Calculated properties

- Li₄Al₆O₉ [P3m1], no spin: r²SCAN density 3.37 g/cm^3, crystal binding energy relative to isolated atoms 5.54 eV per atom, DOS(EF) 0.029 per eV per atom
- kotulskite (PdTe), compare: mixture: DFT-LDA V_LDA 20.53 Å3/atom, LDA formation energy -0.379 eV per atom; vs experimental value: volume = 21.17 Å³/atom (diffraction), formation enthalpy = -9 kcal/mol (298 K)
- NiRhP(101) surface [P4/nmm], no spin: r²SCAN vacuum work function 4.7 eV
- Na₂RhO₃ [C2/m], double counting: following, kelvin: 600: PBEsol+DMFT at 600 K, paramagnetic DMFT-calculated electronic gap of the paramagnet 0.0 eV, DFT+DMFT mass enhancement factor 1.8, electronic specific heat coefficient γ per formula unit from dynamical mean-field theory 30.4 mJ/(mol K²), largest long-lived local moment along one axis in paramagnetic DMFT 0.6 μ_B, largest instantaneous local magnetic moment along one axis from DMFT 1.39 μ_B
- Ba2Mn4GeP3 [P4mm]: r²SCAN ΔEf -0.9 eV per atom
- KMn₄AsSe₃ [Cmcm]: r²SCAN+rVV10 net magnetic moment μ 0.0 μ_B/atom
- Mn₄Co₄BP₃ [Pmn2₁]: r²SCAN volume 11 Å3/atom
- LiCo₃Rh₄ [Im3̄m]: r²SCAN volume 13 Å3/atom